Calculated properties

HSE06 run on cubic lead magnesium tungstate finished: calculated lowest direct band-gap energy E_dir = 3.790 eV
rev-vdW-DF2 run on monoclinic PtReS₄ (P2/m), external pressure of 4 GPa finished: density of states within about 0.2 eV of the Fermi energy = 0.525 states/eV per atom
PET-OMat-S (machine-learned potential) run on Ga7P3Sb4 (Imm2) finished: volume = 25.9 Å^3/atom
PBE run on monoclinic CoNiGeSi (P2₁), -1% isotropic strain within the (010) plane finished: density of states within about 0.2 eV of the Fermi energy = 0.473 states/eV per atom, strain energy per atom = 1.895 meV/atom, ⟨σ_∥⟩ (tension positive) = -2.536 GPa
vdW-DF-C09 run on orthorhombic Sn₃GeO₈ (Immm), +1.5% biaxial strain in (100), no Poisson relaxation finished: directional harmonic mean hole mass ⟨1/m_h*⟩⁻¹ = 1.439 mₑ
vdW-DF-cx run on Ru3RhAl4 (Im-3m) (remark: doubtful) finished: density of states within about 0.4 eV of the Fermi energy = 0.640 states/eV per atom
SevenNet-l3i5 (machine-learned potential) run on Ga3As2Sb (P3m1), on the lattice of In3As2Sb finished: C44 = 20.24 GPa, ν_H = 0.085, polycrystalline longitudinal elastic wave velocity v_l = 3.374 km s⁻¹, aggregate shear-wave velocity V_S = 2.272 km s⁻¹, θ_D from the mean sound velocity = 232.7 K
PBEsol+D3(BJ) run on triclinic H₂ZnSO₅ (P-1), -2.4% isotropic strain within the (100) plane finished: strain energy per atom = 5.598 meV/atom, ⟨σ_∥⟩ (tension positive) = -4.051 GPa
CHGNet 0.3.0+D3(BJ) (machine-learned potential) run on BiSbTe3 (R3m), -2.25% biaxial strain in the (0001) plane (remark: without LO-TO splitting) finished: highest optical phonon frequency at Γ = 130 1/cm; vs measured: unstrained BiSbTe3 (alloy, R-3m): highest zone-centre phonon 155.5 cm⁻¹ (Raman)
rev-vdW-DF2 run on PbGe7 (Amm2) (remark: doubtful) finished: G_Hill = 31.64 GPa, E_Hill = 78.92 GPa, ν_H = 0.247, polycrystalline longitudinal elastic wave velocity v_l = 4.079 km s⁻¹, aggregate shear-wave velocity V_S = 2.364 km s⁻¹, θ_D from the mean sound velocity = 262.9 K
r2SCAN run on GaAlBi2 (R3m) (remark: doubtful) finished: density of states within about 0.2 eV of the Fermi energy = 0.018 states/eV per atom
PBE run on cubic W₃Pt (Pm-3m), in the Ni₃Pt lattice finished: C44 = 455.9 GPa, ν_H = 0.344, polycrystalline longitudinal elastic wave velocity v_l = 6.933 km s⁻¹, aggregate shear-wave velocity V_S = 3.385 km s⁻¹, θ_D from the mean sound velocity = 491.8 K
vdW-DF-cx run on CdZnSe2 (R3m), +2% biaxial strain in the (0001) plane (remark: without LO-TO splitting) finished: highest optical phonon frequency at Γ = 221 1/cm
MACE-MPA-0 (machine-learned potential) run on tetragonal Al₅PAs₄ (I-4m2) finished: formation enthalpy = -0.51 eV/atom
GFN1-xTB (tight binding) run on tetragonal InGaN₂ (P-4m2), -3% biaxial strain in (001), no Poisson relaxation (remark: without LO-TO splitting) finished: highest optical phonon frequency at Γ = 475 1/cm
MACE-MPA-0 (machine-learned potential) run on tetragonal Zn₂HgSeTe₂ (I-4m2) (remark: without LO-TO splitting) finished: highest optical phonon frequency at Γ = 180 1/cm